DFT results

At the BEEF-vdW level, BaIn4GeSi2 [P4/mmm] shows a calculated VBM–CBM gap of 0.00 eV.

At the DFT-r2SCAN level, MgCdSi2As4 [I-4] (remark: without LO-TO splitting) shows a highest optical phonon frequency at Γ of 390 cm⁻¹.

According to DFT-r2SCAN, Ga4Al2N5P [Cm] has a shortest P nearest-neighbour distance of 2.201 Å and a longest P bond length in the first coordination shell of 2.231 Å.

According to SevenNet-l3i5 (machine-learned potential), Cu2CdGeSeS3 [P1] has an E_f of -0.39 eV per atom.

According to DFT-PBEsol, Ag2CuIn4 [C2/m] has an E_f of -0.03 eV per atom.

At the DFT (LDA) level, C2H5SbO2 [P1] (at 4 GPa) shows an average volume per atom of 9.2 Å³ per atom.

At the mTASK level, CrCu5 [C2/m] shows a density of states within about 0.4 eV of the Fermi energy of 0.301 states/eV per atom and a maximum spin magnetic moment on a single atom of 3.980 Bohr magnetons.

At the DFT-PBEsol level, zinc-blende CdS [F-43m] (+1% uniaxial strain along [110]) shows a hole conductivity effective mass (directional harmonic mean) of 0.294 m_e, an E(ε) − E(0) of 0.385 meV per atom and a uniaxial stress (tension positive) of 0.499 GPa. Experimentally, unstrained CdS (phase not stated) has a hole mass of 0.81 m_e (1.7 K, cyclotron resonance).

At the DFT-PBEsol level, RbCrVCl6 [P-31m] shows an average volume per atom of 27.3 Å³ per atom.

At the PBE0 level, CO2 [P42/mnm] (at 6 GPa) (remark: doubtful: the step to a band edge, which was taken from another method's bands, may not hold here) shows a calculated VBM–CBM gap of 9.35 eV.

According to DFT-PBEsol, Fe5MnNi6 [Immm] has a magnetic moment of 1.55 Bohr magnetons per atom.

At the DFT-PBEsol level, Cs3Rb2AuSbAs [R3m] shows a hole conductivity effective mass (directional harmonic mean) of 0.861 m_e.

According to DFT-HSE06, Sc2AsSb [R-3m] (+0.75% biaxial strain in the (10-10) plane) has a calculated VBM–CBM gap of 0.00 eV.

At the MACE-MPA-0 (machine-learned potential) level, Sn5Si3 [P-4m2] (+1.12% shear strain between [110] and [001]) shows an E(ε) − E(0) of 0.217 meV per atom and a shear stress of 0.219 GPa.

At the PET-OMAD-S (machine-learned potential) level, PdIn3Bi3 [I4mm] (remark: without LO-TO splitting) shows a highest optical phonon frequency at Γ of 121 cm⁻¹.

According to HSE06+D3(BJ), hexagonal gallium(II) telluride (at 6 GPa) (remark: doubtful) has a calculated VBM–CBM gap of 0.32 eV. As measured, GaTe (P63/mmc) has a smallest direct gap of 1.45 eV (film, optical transmission).

At the DFT-r2SCAN level, lithium metagermanate [Imm2] shows an average volume per atom of 10.4 Å³ per atom. In the lab, Li2GeO3 (Cmc21) shows a volume of 10.66 Å³/atom (diffraction).

At the DFT-r2SCAN level, ThRhP [F-43m] (remark: doubtful: the cell is unstable against strain in DFT) shows a C11 of 194.2 GPa, a C12 of 108.0 GPa and a C44 of -9.18 GPa.

At the r²SCAN+rVV10 level, SnPtS4 [P3m1] shows a bulk modulus of 43 GPa.

According to DFT (LDA), Cs3Cl2Br [P-6m2] (remark: doubtful: it includes the strain energy of another functional's geometry) has an E_f of -2.08 eV per atom.

At the DFT-HSE06 level, KIrSe2 [R-3m] shows a C33 of 72.45 GPa, a C44 of 28.50 GPa, a νH of 0.262, a longitudinal wave velocity of the polycrystalline aggregate of 3.969 km s⁻¹, an isotropic aggregate VS of 2.255 km s⁻¹ and a θD from the mean sound velocity of 262.9 K.

According to PET-OMat-S+D3(BJ) (machine-learned potential), MgZn3Se2Te2 [Pmm2] (remark: without LO-TO splitting) has a highest optical phonon frequency at Γ of 311 cm⁻¹.

According to MACE-MPA-0 (machine-learned potential), PtPdNi3 [Imm2] has a Voigt–Reuss–Hill shear modulus of 71.77 GPa, a VRH-averaged elastic modulus E of 192.3 GPa, a νH of 0.340, a longitudinal wave velocity of the polycrystalline aggregate of 4.916 km s⁻¹, an isotropic aggregate VS of 2.421 km s⁻¹ and a θD from the mean sound velocity of 344.6 K.

At the r²SCAN+D3(BJ) level, SrBi2O4 [C2/m] (at 3 GPa) shows a calculated lowest direct bandgap of 3.044 eV.

According to DFT-r2SCAN, germanium(IV) bromide [C2/c] (at 8 GPa) has a hole conductivity effective mass (directional harmonic mean) of 0.637 m_e.

At the MACE-MPA-0 (machine-learned potential) level, Al5P4As [R-3m] shows an average volume per atom of 16.6 Å³ per atom.

At the DFT-r2SCAN level, Cs2KVF6 [Fm-3m] shows an average volume per atom of 18.4 Å³ per atom. Measurements on it find a volume of 18.51 Å³/atom (diffraction).

At the HSE06+D3 level, Ga4Se3S [P6_3mc] shows a calculated VBM–CBM gap of 2.02 eV.

At the AM05+U level, GdBi2O4Cl [P4/mmm] (-2% biaxial strain in the (001) plane) shows a maximum spin magnetic moment on a single atom of 6.857 Bohr magnetons.

According to HSE06+D3, C22H16N2 [P2_1/c] (at 0.5 GPa) has a lattice parameter a of 8.975 Å, a cell parameter along the c axis of 11.72 Å, a ρ_calc of 1.315 g/cc, an average distance from each atom to its closest neighbor of 1.148 Å, a shortest N nearest-neighbour distance of 1.323 Å and a longest N bond length in the first coordination shell of 1.339 Å. In experiments on C22H16N2 (P21/c), a = 9.059, b = 7.515, c = 12.102 Å (single crystal, 120 K, single-crystal X-ray diffraction, on the paper's own axes).

According to rev-vdW-DF2, WReTe4 [Cmm2] has an average volume per atom of 26.7 Å³ per atom.

According to PET-OMAD-S (machine-learned potential), Cs2GeClBr3 [Immm] (remark: without LO-TO splitting) has a highest optical phonon frequency at Γ of 122 cm⁻¹.